First-principles data

PBEsol run on Mg2Ge3ZnS6 (space group No. 10), P = 9 GPa finished: calculated band gap Eg = 0.00 eV
PBEsol run on Mg4La3Sr (space group No. 123) finished: calculated band gap Eg = 0.00 eV
HSE06 run on Nb2La5O12 (space group No. 12), +2.25% uniaxial strain parallel to [100] finished: calculated band gap Eg = 0.00 eV
r²SCAN-L run on Al3NiAg2 (space group No. 156) finished: calculated band gap Eg = 0.00 eV
r²SCANh run on PbGe2SSe2 (space group No. 44), P = 2 GPa finished: calculated band gap Eg = 0.60 eV
BEEF-vdW run on α-Bi finished: calculated band gap Eg = 0.00 eV [experimental value: smallest direct gap 0.01 eV (0 K, L-point gap of a semimetal, indirect band overlap)]
optB88-vdW run on ordered GaTe0.25Se0.75 (space group No. 186), uniaxially strained by +1.5% along [1-100], zero transverse strain finished: calculated band gap Eg = 0.27 eV
HSE06+D3 run on C6N12O16 (space group P21/c) finished: calculated band gap Eg = 4.20 eV
HISS run on OsS2Br12 (space group No. 12), P = 1.5 GPa finished: calculated band gap Eg = 1.76 eV
HSE06+D3(BJ) run on V2SnS5Te (space group No. 156), in the SnMo2S5Te lattice finished: calculated band gap Eg = 0.00 eV
HSE03 run on α-B finished: calculated band gap Eg = 1.86 eV [experimental value: B (phase not stated): band gap 1.55 eV (298 K)]
rVV10 run on C14H14Cl2N2O4Pt (space group No. 15) finished: calculated band gap Eg = 1.95 eV
LC-ωPBE run on Sn2PbBaO6 (space group No. 155) finished: calculated band gap Eg = 7.93 eV
HSE06 run on PbGeSeO6 (space group P312), +1.5% uniaxial strain along [0001], other dimensions held finished: calculated band gap Eg = 3.48 eV
HSE06 run on Na2SiSe3 (space group P21/c), on the lattice of Ag2SiSe3 finished: calculated band gap Eg = 3.24 eV
PBEsol run on CuY4SeS2 (space group No. 10) finished: calculated band gap Eg = 0.00 eV
LDA run on FeY2C2 (space group No. 12), NSP calculation finished: calculated band gap Eg = 0.00 eV
HSE06 run on Mn2PbCl6 (space group No. 162), -1% uniaxial strain parallel to [0001] finished: calculated band gap Eg = 4.17 eV
r²SCAN+D3(BJ) run on XeF2 (space group No. 139), -1.5% uniaxial strain parallel to [001] finished: calculated band gap Eg = 3.19 eV
r2SCAN run on SnZnS (space group No. 11), in the HgSnS lattice finished: calculated band gap Eg = 0.00 eV
PBEsol run on Ag2HgSiS3Te (space group Cm), -2% biaxial strain in the (010) plane finished: calculated band gap Eg = 0.19 eV
HSE06 run on AuLaCaSSe2 (space group No. 63), P = 8 GPa finished: calculated band gap Eg = 1.92 eV
LC-ωPBE run on MoCaS4 (space group No. 88) finished: calculated band gap Eg = 5.97 eV
HSE06 run on CdHgS2 (space group R3m), +1.5% biaxial strain in the (10-10) plane, other dimensions held finished: calculated band gap Eg = 1.00 eV
HSE06 run on Zn4Cd2S5Te (space group No. 143), -4.5% (0001) biaxial strain finished: calculated band gap Eg = 2.52 eV
HSE06 run on ordered In0.5Ga0.375Al0.125As (space group No. 115), +1.5% uniaxial strain parallel to [110] finished: calculated band gap Eg = 0.81 eV
HSE06 run on Sc2SO5 (space group No. 1), P = 5 GPa finished: calculated band gap Eg = 5.04 eV
r²SCAN+D3(BJ) run on C12H12Br2Cl2CuN2 (space group No. 2), +3% (001) biaxial strain finished: calculated band gap Eg = 1.29 eV
HSE06 run on MnBr2Cl (space group No. 40) finished: calculated band gap Eg = 0.00 eV
QSGW run on chalcopyrite MgSiAs2 (space group No. 122), under +1.5% shear between [100] and [001] finished: calculated band gap Eg = 1.97 eV [experimental value: unstrained MgSiAs2 (I-42d): band gap 1.83 eV]
PBEsol run on MnAuO2 (space group No. 166) finished: calculated band gap Eg = 0.00 eV
HSE06 run on CoTaSc (space group No. 125) finished: calculated band gap Eg = 0.00 eV